With HSE06, we obtain for BiNiLaBaO6 in Cm a calculated largest energy gap near the Fermi level of 0.426 eV and a calculated E_gap (HOMO-LUMO) of 0.426 eV. Calculations on the Ni8Sb (1 1 0) surface in I4/mmm (10.6 Å film) with GAM (remark: doubtful) yield a vacuum work function of 4.6 eV. With PBEsol, we obtain for the CdBeSSe (11-20) surface in P3m1 (9.5 Å film) an ionization potential of 5.4 eV. With HSE06@PBE, we obtain for a 2D slab of gamma-indium(II) selenide in R3m (2 layers) an electron affinity of 4.3 eV. In experiments on InSe (layered, R3m), the electron affinity is 4.45 eV (few layers). With r2SCAN+SOC, we obtain for Hf4InSn in P4/mcc a DOS within ~0.4 eV of EF of 0.704 states/eV per atom. Calculations on a 2D slab of PbInClI2 with LDA yield an electron affinity of 3.8 eV. Calculations on a Ca-for-Ta substitution in Ta2Ba4O9 in P63/m (1 in 4) with MVS yield a total magnetization of the cell of 3.016 Bohr magnetons and a maximum site-projected spin moment of 0.809 Bohr magnetons. With PBEsol, we obtain for Cd substituting for Al in Ti2TaAlC2 in P-3m1 (12.5% Cd) a DOS within ~0.4 eV of EF of 0.349 states/eV per atom. Calculations on the ordered Rb0.4Na0.6Br (0 1 0) surface in C2/m (6.7 Å film) with HSE06 yield a calculated band gap of 4.4 eV. Calculations on the (010) surface of SrLaCuSe3 in P21/m (10.3 Å film) with PBEsol yield an ionization potential of 4.8 eV. Calculations on a Li-for-Ge substitution in A15 triniobium germanide (1 in 8) with LDA yield a DOS within ~0.4 eV of EF of 1.145 states/eV per atom. With r2SCAN, we obtain for Lu substituting for Ba in Ba2LaNbO6 in C2/m (1 in 6) (remark: doubtful: the cells may be in different spin or electronic states, so their differences needn't come from the stated change) a calculated largest energy gap near the Fermi level of 3.765 eV. With HSE06, we obtain for the MoHfSi (10-10) surface in P-62m (12.1 Å film) a DOS within ~0.2 eV of EF of 0.530 states/eV per atom. Calculations on GaBa in R-3m with HSE06 (remark: doubtful) yield a calculated largest energy gap near the Fermi level of 0.331 eV and a calculated E_gap (HOMO-LUMO) of 0.331 eV. Calculations on Al4GaPAs4 in Cm with HSE06 yield a mean atomic volume of 22 Å3/atom. Calculations on Al5Ir2NiCo2 in Cm with MACE-MPA-0 (machine-learned potential) yield a K0 of 203 GPa.